{"compound": "LuAlO3", "space_group": "Imma", "system": "+4.5% shear strain between [100] and [010]", "method": "DFT (r2SCAN)", "calculated minimum vertical band gap [eV]": 5.328}
{"compound": "Heusler Rh2CuSn", "system": "(001) biaxial strain, ε = +3.6%", "method": "DFT-PBEsol", "remark": "without LO-TO splitting", "highest phonon wavenumber at q = 0 (without LO–TO splitting) [1/cm]": 202}
{"compound": "GaAl2", "space_group": "I4/mmm", "system": "at 2.5 GPa", "method": "DFT-PBE", "density of states N(E) averaged over approximately EF ± 0.2 eV [states/eV per atom]": 0.395}
{"compound": "TiSi", "space_group": "Cmmm", "system": "-1.5% biaxial strain in the (001) plane", "method": "DFT (LDA)", "longest Si bond length in the first coordination shell [angstrom]": 2.773, "εzz (z normal to the (001) plane) [%]": 1.299}
{"compound": "CdZnO2", "space_group": "Pmc2_1", "system": "+1% uniaxial deformation along [100]", "method": "DFT-PBE", "longest Cd bond length in the first coordination shell [angstrom]": 2.256, "mean lateral strain ε_lat [%]": -0.354}
{"compound": "BaSrHfTiO6", "space_group": "Pmmm", "system": "-1% biaxial strain in the (100) plane", "method": "DFT (r2SCAN)", "strain energy Es [meV/atom]": 3.319, "average of the two in-plane principal stresses (tension taken as positive) [GPa]": -4.092}
{"compound": "VSnSe4", "space_group": "P3m1", "system": "(0001) biaxial strain, ε = -3%", "method": "PBE+D3(BJ)", "εzz (z normal to the (0001) plane) [%]": 3.293}
{"compound": "Cu4SiCO6", "space_group": "C2", "system": "at a pressure of 4 GPa", "method": "DFT-PBE", "a [angstrom]": 5.779, "b lattice parameter [angstrom]": 10.86, "unit cell dimension c [angstrom]": 5.631, "volumetric mass density [g/cm3]": 3.956, "mean NN distance [angstrom]": 1.603, "shortest center-to-vertex distance in the C coordination polyhedron [angstrom]": 1.276}
{"compound": "ZnSnF6", "space_group": "Pm", "method": "PBE+D3(BJ)", "average volume per atom [A^3/atom]": 13.3, "expt.": "ZnSnF6 (R-3): volume = 13.55 Å³/atom (diffraction)"}
{"compound": "KNbO3", "space_group": "Amm2", "system": "started as Pm", "method": "DFT-PBE", "formation energy from the elements [eV atom⁻¹]": -2.62, "expt.": "formation enthalpy = -1336 kJ/mol (orthorhombic perovskite, powder, 298 K, oxide melt solution calorimetry with thermochemical cycle)"}
{"compound": "Hg2AsBr", "space_group": "P3m1", "method": "DFT-PBE", "average volume per atom [A^3/atom]": 29.2}
{"compound": "Hf2Au3Ga3", "space_group": "Amm2", "system": "-2.4% uniaxial deformation along [001]", "method": "DFT (r2SCAN)", "density of states N(E) averaged over approximately EF ± 0.2 eV [states/eV per atom]": 0.456}
{"compound": "Heusler LiAg2Sn", "method": "DFT-PBEsol", "density of states N(E) averaged over approximately EF ± 0.2 eV [states/eV per atom]": 0.227, "average electron speed at the Fermi level [10⁵ m/s]": 12.26}
{"compound": "Y4ZrNi25", "space_group": "Cmmm", "method": "DFT-PBE", "a [angstrom]": 4.844, "b lattice parameter [angstrom]": 41.91, "unit cell dimension c [angstrom]": 3.950}
{"compound": "Ru3IrO8", "space_group": "P2/m", "system": "sheared by +1.5% between the [100] and [001] axes", "method": "DFT-PBE", "calculated band gap [eV]": 0.00}
{"compound": "epsilon-InSe", "space_group": "P-6m2", "method": "DFT (LDA)", "remark": "doubtful: the gap is so narrow that the bands may be crossed or inverted", "calculated band gap [eV]": 0.05, "expt.": "band gap = 1.31 eV (4 K, near-band-edge photoluminescence peak)"}